compound, space group, case, functional, volume [Å³/atom], experimental value
ordered Ta0.625Nb0.375, No. 123, "biaxial ε_∥ = +1.5%, (001) plane", DFT (PBEsol), 17.8, -
CrS, P63/mmc, -1.2% biaxial strain in the (0001) plane, DFT (r2SCAN), 15.0, unstrained CrS (P63/mmc): volume 14.81 Å³/atom (diffraction)
Ni3CuSn3, Cm, -, HSE12s, 16.3, -
NbMoCr2C2, No. 6, -, SevenNet-l3i5 (machine-learned potential), 11.8, -
Ti6In2O, No. 225, -, SevenNet-0 (machine-learned potential), 16.2, -
Y3Ni2Ag3, No. 189, "biaxial ε_∥ = +1%, (0001) plane", PET-OMAD-S (machine-learned potential), 19.7, -
CaLi2Al, No. 194, -, DFT (PBEsol), 22.0, -
In4BP5, R3m, -, HSE12, 22.8, -
Al3S4, No. 12, -, r²SCAN+D4, 17.3, -
Ag3TaSSe3, No. 160, "biaxial ε_∥ = +2%, (11-20) plane", hybrid DFT (HSE06), 31.3, -
ordered Cd0.375Zn0.625Te, No. 160, under 4.5 GPa pressure, PET-OMAD-S+D3(BJ) (machine-learned potential), 27.0, -
InBPSb, No. 156, -, DFT (r2SCAN), 21.9, -